Formula & Space group & System & Functional & Remark & Result & measured \\
\hline
monoclinic C$_{6}$H$_{6}$S$_{4}$ & P2$_{1}$ & - & DFT-LDA & - & m$_{e}$* 1.86 m₀ & - \\
orthorhombic Hg$_{5}$SnSe$_{4}$Te$_{2}$ & Pmm2 & - & PET-MAD-S 1.6 (machine-learned potential) & - & formation energy from the elements 0.01 eV per atom & - \\
C6H9N3S2 & P21 & - & rVV10 & doubtful & m$_{e}$* 1.81 m₀ & - \\
Mg2CdZnTe4 & Cm & -1% uniaxial strain along [001] & HSE06 hybrid DFT & - & computed band gap 2.30 eV & - \\
hexagonal Y$_{2}$SnC & P6$_{3}$/mmc & - & r2SCAN meta-GGA & - & DOS within ~0.2 eV of E$_{F}$ 0.302 states/eV per atom; VRH shear modulus G 54.82 GPa; E$_{Hill}$ 135.0 GPa; C$_{11}$ 154.8 GPa; C$_{12}$ 51.93 GPa; C$_{13}$ 42.04 GPa & - \\
ZnWO4 & P2/c & +2% biaxial strain in the (010) plane & HSE12 & - & computed min. direct gap 4.969 eV & - \\
rhombohedral Mg$_{4}$HgSe$_{5}$ & R-3m & at the lattice parameters of Mg$_{4}$HgS$_{5}$ & DFT (PBEsol) & - & photon energy at which the absorption coefficient reaches 10 μm⁻¹ 2.678 eV; reflectance (589 nm) 30.11 %; real part of the complex refractive index at 589 nm 3.426; optical constant k at λ = 589 nm 0.126; real part of the complex refractive index at 193 nm 2.261; optical constant k at λ = 193 nm 2.519 & - \\
rhombohedral Sn$_{5}$STe$_{4}$ & R-3m & - & r2SCAN meta-GGA & - & calculated density 6.170 g cm⁻³; average nearest-neighbor distance 3.108 Å; lattice parameter a 4.429 Å; unit-cell edge length c 53.98 Å; mean Sn-site bond distance (CN = 6) 3.129 Å & - \\
NiO & R-3m & +1.5% uniaxial strain along [1-100], other dimensions held & r2SCAN meta-GGA & - & computed band gap 2.28 eV & unstrained NiO (R-3m): band gap 3.5 eV (4 K, optical reflectivity) \\
AgPbSBr & P4/nmm & - & r²SCAN+rVV10 & - & calculated density 5.100 g cm⁻³; average nearest-neighbor distance 2.677 Å; lattice parameter a 4.559 Å; unit-cell edge length c 13.38 Å; mean S-site bond distance (CN = 4) 2.724 Å & - \\
rhombohedral SrIn$_{2}$SnO$_{6}$ & R-3 & (0001)-plane biaxial strain: +0.5% & DFT (PBEsol) & doubtful & hole effective mass m$_{h}$* harmonically averaged over directions 2.388 m₀ & - \\
W2Ta3Ni & P4/mmm & - & AM05 & - & DOS within ~0.2 eV of E$_{F}$ 0.956 states/eV per atom & - \\
PbH3Br & Cmc21 & - & MACE-MPA-0+D3(BJ) (machine-learned potential) & doubtful: it relaxed to a cell whose proportions differ from the given one's by over 8%; without LO-TO splitting & highest-frequency Γ mode without LO–TO splitting 1823 cm⁻¹ & - \\
stannite-type copper zinc silicon sulfide & - & - & PET-OMat-S (machine-learned potential) & - & lowest optical phonon frequency at Γ (imaginary shown as negative) 80.34 cm⁻¹ & - \\
Mg2Hg2ZnSe5 & I-4m2 & - & DFT (PBEsol) & - & formation energy from the elements -0.68 eV per atom & - \\
KCdInCl6 & P312 & on the lattice of RbCdInCl6 & r2SCAN meta-GGA & - & bulk modulus B$_{0}$ 12 GPa & - \\